| Compound | Space group | System | Functional | Volume [Å³ per atom] | lab value |
|---|---|---|---|---|---|
| HfZrCTe | P63mc | - | PET-MAD-S 1.6 (machine-learned potential) | 17.8 | - |
| Ba2AgCu | R3m | - | BEEF-vdW | 40.2 | - |
| Zn3SeTe2 | Cc | - | SevenNet-0+D3(BJ) (machine-learned potential) | 26.3 | - |
| Zr3Pt4As4 | I-42m | - | HISS | 20.4 | - |
| Be2Zn2TeSe3 | Pm | -1% (100) biaxial strain | r²SCAN | 20.9 | - |
| Cu2InGaS4 | I-4 | - | PET-OMAD-S (machine-learned potential) | 19.5 | - |
| Hg6S5Se | R3m | - | r²SCAN | 26.6 | - |
| Ca2Co2BSi | C2/m | - | PET-OMat-S (machine-learned potential) | 18.0 | - |
| MgCd3SeTe2S | Pm | - | MACE-MPA-0 (machine-learned potential) | 31.8 | - |
| ordered Zr0.25Ti0.75Si | Cm | - | r²SCAN | 15.6 | - |
| Ti4RhAu | P4/mmm | - | r2SCAN+SOC | 16.1 | - |
| VNb2C2 | Immm | - | GGA-PBEsol | 11.9 | - |
| Cs4Sn3PbSb4 | P3m1 | -0.8% (10-10) biaxial strain | GGA-PBEsol | 39.9 | - |
| BaHOBr | P3m1 | - | GGA-PBEsol | 21.1 | - |
| RbClF | I4/mmm | - | PET-MAD-S 1.6 (machine-learned potential) | 24.6 | - |
| Hf2SiN4 | P-3m1 | - | GGA-PBEsol | 13.2 | - |
| ZrV | P4/nmm | - | SOGGA | 17.4 | - |
| Pb4CdS5 | R-3m | - | r²SCAN | 25.3 | - |
| CaAl2Ge2O8 | P-3 | - | rigid-ion Morse (force field) | 13.4 | - |
| Mg3Zn2Se2Te3 | R3m | +3% biaxial strain in the (10-10) plane | PET-MAD-S 1.6 (machine-learned potential) | 29.8 | - |
| HfTiMoPd | P4mm | - | GGA-PBEsol | 16.5 | - |
| HfNbTa2Ge2 | Cmcm | - | MACE-MPA-0 (machine-learned potential) | 17.9 | - |
| NdPt2 | Fd-3m | - | MACE-MPA-0 (machine-learned potential) | 19.8 | volume 18.98 Å³/atom (diffraction) |
| TeCl3 | Cm | - | PET-MAD-S 1.6+D3(BJ) (machine-learned potential) | 29.6 | - |
| Ag2In2SeS3 | C2 | +1.5% (001) biaxial strain | HSE12 | 25.8 | - |
| Sr2NCl | P63/mmc | - | r²SCAN | 23.1 | Sr2NCl (R-3m): volume 22.81 Å³/atom (diffraction) |
| Ag2Ga2S3Te | C2 | - | PET-OMat-S (machine-learned potential) | 24.3 | - |
| α-TiAu | - | - | LDA | 16.1 | TiAu (Pm-3m): volume 17.23 Å³/atom (diffraction) |
| Ag2AlAsS4 | P1 | +1.6% (001) biaxial strain | GGA-PBEsol | 21.2 | - |
| Cu2HgGeS2Te2 | C2 | - | HSE | 24.2 | - |
| Cd6TeSe5 | Cm | - | r²SCAN | 29.9 | - |
| H2Cd2O3 | P-3m1 | - | rVV10 | 11.5 | - |